First-principles data

Ba4Lu6O13 in Iba2; r²SCAN; high-frequency dielectric constant ε∞: 3.89; lowest zone-centre optical mode frequency: 46 cm-1; highest Γ-point phonon frequency including LO–TO splitting: 746 cm-1; lowest polar phonon frequency: 46 cm-1; Δn(0): 0.571
moganite (silica) in C2/c; r²SCAN; bulk elastic modulus: 26 GPa; vs observed: SiO2 (amorphous, fused silica): bulk modulus 37 GPa (approximate value)
tetragonal FeNiPt2 in P4/mmm; r²SCAN; E_f: -0.30 eV per atom
CsCl-type LaAg in Pm-3m, (110) surface plane; r²SCAN; electron work function: 2.84 eV
tetragonal LiTlTe in P4/nmm, (102) surface plane; r2SCAN+rVV10; γ_surf: 0.34 J/m²
hexagonal Sr2PdGa3 in P-6m2; r²SCAN; bulk elastic modulus: 51 GPa
MoO(PO4) in Cc; r2SCAN+U; calculated Eg^dir: 1.85 eV
alpha-boron in R-3m; r²SCAN; cell volume per atom: 7.2 A^3/atom; vs observed: volume 7.32 Å³/atom (diffraction)
alpha′H-Ca2SiO4 in Pnma; r2SCAN0; calculated E_gap: 7.02 eV
rhombohedral dibarium nitride (Ba2N) in R-3m, (0001) surface plane; r2SCAN+rVV10; γ_surf: 0.38 J/m²
BiReO4 in Cmcm, (111) surface; r²SCAN; electron work function: 4.50 eV
orthorhombic TaNiPt2 in Pmmn; Eliashberg theory (on r2SCAN's linear response, with PBEsol's spin-orbit correction); linear specific heat coefficient γel (r2SCAN, incl. any SOC correction): 5.89 mJ/(mol K²); superconducting transition temperature from anisotropic Eliashberg theory in r2SCAN, including any correction for spin-orbit coupling: 0.0 K; λep: 0.272; r2SCAN superconducting transition temperature from isotropic Eliashberg theory including any spin-orbit correction: 0.0 K; λep⟨(ħω)²⟩ in r²SCAN, including any correction for spin–orbit coupling: 81 meV²; logarithmically averaged phonon energy ħω_log: 15.2 meV
beta-magnesium silicide; r²SCAN; calculated Eg^dir: 2.49 eV; vs observed: smallest direct gap 2.17 eV
monoclinic Cu2HgSiSeS3 in Cm; HSEsol; cell volume per atom: 19.6 A^3/atom
ZrNi3Zn9 in C2/m; r²SCAN; electrical resistivity of a square nanowire 8 nm wide at room temperature (r2SCAN, with any SOC correction): 42.7 μΩ-cm; electron transport relaxation time τtr at room temperature (Drude model, r2SCAN, incl. any SOC correction): 12.8 fs; phonon contribution to the resistivity at 77 K from Ziman's formula with the r2SCAN functional and any spin-orbit coupling (SOC) correction: 5.01 μΩ-cm; unscreened plasma frequency (r2SCAN, spin-orbit corrected where applicable): 3.67 eV; phonon-limited TCR at room temperature (r2SCAN, including any SOC correction): 0.354 % per K; ratio of the resistivity along the least conductive direction to that along the most conductive: 1.28
hexagonal aluminum monoselenide (AlSe) in P63/mmc; optB86b-vdW; E_f: -0.73 eV per atom
monoclinic La3Mg7Sn4 in C2/m; r²SCAN; D_calc: 4.81 g cm⁻³; energy above the lowest-energy combination of other phases: 11 meV/atom; energy of cohesion: 3.14 eV per atom; N(EF): 0.29 per eV per atom
Y5Hg2Te2 in Cmce; r2SCAN+rVV10; D_calc: 7.37 g cm⁻³; energy above the lowest-energy combination of other phases: -16 meV/atom; energy of cohesion: 4.16 eV per atom; N(EF): 0.42 per eV per atom
half-Heusler yttrium platinum antimonide; r²SCAN; high-frequency dielectric constant ε∞: 17.89; lowest zone-centre optical mode frequency: 125 cm-1; highest Γ-point phonon frequency including LO–TO splitting: 187 cm-1; mean polar phonon frequency: 146 cm-1
hexagonal BaPd3Au2 in P6/mmm, (30-31) surface plane; r²SCAN; electron work function: 3.84 eV
triclinic La3Mo2O10 in P1; r2SCAN+U (remark: without LO-TO splitting); highest-frequency Γ mode without LO–TO splitting: 838 cm-1
orthorhombic InAl2N3 in Cmc21; Boltzmann equation in r2SCAN+rVV10; lattice thermal conductivity anisotropy ratio κ_max/κ_min at room temperature (BTE, r2SCAN): 1.08; lattice contribution to the thermal conductivity along the least conducting axis at room temperature, calculated by solving the BTE with the r²SCAN functional: 62.83 W m-1 K-1; mean fractional phonon linewidth ⟨Γ/ω⟩ at room temperature from vdW-corrected r²SCAN: 0.4 %; Tr(κL)/3 at room temperature from DFT (r2SCAN) and the Boltzmann transport equation: 65.65 W m-1 K-1
monoclinic CaV4S8 in Cm; r²SCAN (remark: the magnetic order is undecided); maximum magnetic moment on an individual atom: 1.57 μB; volume magnetization μ0M: 0.26 T; magnetic energy difference ΔE = E_other − EFM (lowest-energy other order): 0.0 meV per magnetic atom
YAP (yttrium orthoaluminate); PBE0; static relative permittivity: 16.6; vs observed: static permittivity 15.7 (at microwave frequency)
rhombohedral ordered ScSe0.5S0.5 in R-3m; r²SCAN; E_f: -1.98 eV per atom
hexagonal Zr5GaSn3 in P63/mcm, (0001) surface plane; r²SCAN; γ_surf: 1.70 J/m²
tetragonal Zn2AsI in I-42d, (211) surface plane; r²SCAN; γ_surf: 0.42 J/m²
cubic TlTcO3 in Pm-3m; r2SCAN, for the best-conducting or the mean polarisation (remark: above a zero of ε1 at 2.05 eV that is too damped to count); lowest plasmon energy (best-conducting or mean polarization): 12.13 eV
cubic Zr3Ni3Sb4 in I-43d; r²SCAN; cell volume per atom: 18.8 A^3/atom; vs observed: volume 18.60 Å³/atom (295 K, diffraction)
cubic Mn3AlC in Pm-3m; PBEsol, at 300 K with vibrations; V(300 K) from PBEsol including phonons: 10.73 A^3/atom
tetragonal Ca2BiH in P4/nmm; G0W0 with spin-orbit coupling; calculated E_gap: 1.00 eV
monoclinic MgCdZn2O4 in Pc; HSE; calculated E_gap: 2.60 eV